## SrV10O15 (Cmce), +1% uniaxial strain along [010]
r2SCAN results
remark: doubtful
lowest optical phonon at the zone centre (negative if imaginary): 40.11 cm⁻¹

## AlIn₃Pt₄ (I4/mmm, No. 139)
r2SCAN results
formation energy: -0.6 eV per atom

## Zn₃BeSe₄ (P4̄3m, No. 215), +1.5% [001] uniaxial strain
PBEsol results
electron effective mass: 0.13 electron masses

## Nb₅Se₄ (I4/m, No. 87), ε_biax = +3% in the (110) plane, all other strains zero
HSE06 results
theoretical band gap: 0.0 eV
observed: unstrained Nb5Se4 (I4/m): band gap = 0 eV (a metal, no gap)